Computed values

Within PET-OMat-S (machine-learned potential), rock-salt TiC in Fm-3m is found to have a volume of 10.2 Å³ per atom. Experimentally, it has a volume of 10.13 Å³/atom (diffraction). MnNi2Al in Fm-3m was studied in LDA, where its volume equals 11.2 Å³ per atom. Within PBE, MnAl4 in Im-3m, no. 229 is found to have a volume of 17.8 Å³ per atom. Within PET-MAD-S 1.6 (machine-learned potential), ruthenium (Ru) is found to have a volume of 13.5 Å³ per atom. In experiments on it, the volume is 13.57 Å³/atom (diffraction). Within PET-OMat-S (machine-learned potential), Al2B2N3P in P3m1, no. 156 is found to have a volume of 10.0 Å³ per atom. Sr2AlNbO6 in P4/mmm was studied in r²SCAN, where its volume equals 12.0 Å³ per atom. Ge2BiSbTe5 in P1, no. 1 was studied in PBEsol, where its volume equals 30.8 Å³ per atom. Ba2TiSnO6 in Fm-3m was studied in PBE, where its volume equals 13.8 Å³ per atom.